DFT results

Crystal & Space group & measured & Functional & Theoretical electronic band gap [eV] \\
\hline
Cu2ZnSnSe3S & P1 & Cu2ZnSn(S0.25Se0.75)4 (alloy, kesterite, I-4): optical gap = 1.1 eV (film, solar cell absorber, S/(S+Se) ratio by EDS, external quantum efficiency) & HSE06 & 0.91 \\
Sr3La3Sc3Ge2SiO18 & P3 & - & HSE06 & 6.04 \\
RuO2 & I-42d & RuO2 (rutile, P42/mnm): band gap = 0 eV (metallic, no gap) & r2SCAN & 0.00 \\
La3SiBr2 & I4/mmm & - & r2SCAN+rVV10 & 0.00 \\
Mo2ZnB2 & P4/mbm & - & r2SCAN & 0.00 \\
BaCu2SiTe4 & P3121 & - & r2SCAN & 1.04 \\
SrBe2As2 & P-3m1 & - & r2SCAN & 0.89 \\
Na2BaTh2N4 & R-3m & - & HSE06 & 1.60 \\
NaCa3IrO6 & R-3c & - & HSE06 & 1.40 \\
Tl3TaO4 & Imm2 & - & HSE06 & 3.34 \\
AlVO4 & Cmcm & - & GW (G₀W₀@r2SCAN) & 5.57 \\
RbScO2 & P6_3/mmc & - & HSE06 & 5.09 \\
GeAs2O7 & Pnn2 & - & G0W0 with spin-orbit coupling & 5.78 \\
Ca2V2O7 & P-1 & band gap = 2.67 eV (powder, UV-visible absorption edge) & r2SCAN & 3.23 \\
As2Se3 & C2/m & As2Se3 (amorphous): optical gap = 1.76 eV (300 K, liquid quenched) & G0W0 with spin-orbit coupling & 1.05 \\
BaLaMgSbO6 & Pc & - & HSE06 & 5.13 \\
Mg3Te2I2 & P-3m1 & - & HSE06 & 2.47 \\
AgBeAlSe3 & P2_1 & - & HSE06 & 3.14 \\
Li2TlCa4InO8 & P4mm & - & HSE06 & 1.50 \\
BiSI & P-3m1 & BiSI (Pnma): band gap = 1.59 eV & HSE06 & 2.07 \\
GdAg8CuHg14Ga8S32 & P-4 & - & HSE06 & 1.22 \\
ScInSi2Se6 & R3 & - & G0W0 with spin-orbit coupling & 2.46 \\
LiCa3NiO6 & R-3c & - & r2SCAN & 0.00 \\
CsSc3Zr2N6 & P6_3/mmc & - & r2SCAN & 0.98 \\
GaAlTe2 & Cmc21 & - & an optimally tuned hybrid with spin-orbit coupling & 2.46 \\
BPO4NH3 & P1 & - & r2SCAN+D4 & 6.80 \\
Si3O6S & P2_1 & - & HSE06 & 3.32 \\
weberite-type La3TaO7 & - & band gap = 4.6 eV (orthorhombic weberite) & HSE06 & 5.21 \\
Ti4Ni3Pd9 & Amm2 & - & r2SCAN & 0.00 \\
CuZnSeCl & Pmmn & - & HSE06+D3 & 1.26 \\
Mg3Cd(O2)F6 & R-3 & - & HSE06 & 4.97 \\
Zn24Se6S17 & Pm & - & HSE06 & 2.76 \\